In experiments on PbTe (Fm-3m), the electron affinity is 4.6 eV (photoemission). According to DFT (PBE), the (001) surface of rock-salt PbTe [Fm-3m] (19.3 Å film) has an electron affinity of 3.61 eV.

At the rSCAN level, a (100) thin film of gallium oxide (film thickness ~12 Å) shows an electron affinity of 4.58 eV.

Experimentally, BN (cubic, F-43m) has an electron affinity of -0.3 eV. At the HSE06@PBE level, a nanosheet of hexagonal boron nitride [No. 187] (4-layer stack) (remark: doubtful) shows an electron affinity of 1.00 eV.

According to HSE06@PBE, the (0 0 1) surface plane of orthorhombic NaKTe [No. 62] (film thickness 4.6 Å) has an electron affinity of 1.18 eV.